NaLa2RuO6 (sodium lanthanum ruthenium oxide) (space group P2_1/c)
functional: r2SCAN meta-GGA
V/N: 13 Å^3/atom
observed: volume 13.24 Å³/atom (diffraction)

chalcopyrite LiInSe2
functional: r2SCAN meta-GGA
V/N: 26 Å^3/atom

CaLu2Te4 (calcium lutetium telluride) (space group P2/m)
functional: r2SCAN+rVV10
V/N: 33 Å^3/atom

Hf-Ti-Sn compound HfTi2Sn (space group Cmcm)
functional: r2SCAN meta-GGA
V/N: 19 Å^3/atom

chalcopyrite BeGeP2
functional: r2SCAN meta-GGA
V/N: 18 Å^3/atom

Ta3Te2 (tantalum telluride) (space group I4/mmm)
functional: rev-vdW-DF2
V/N: 22 Å^3/atom

In3GaN4 (indium gallium nitride) (space group Cm)
functional: r2SCAN meta-GGA
V/N: 14 Å^3/atom

BaIn2Sb4 (barium indium antimonide) (space group Pnma)
functional: r2SCAN+rVV10
V/N: 33 Å^3/atom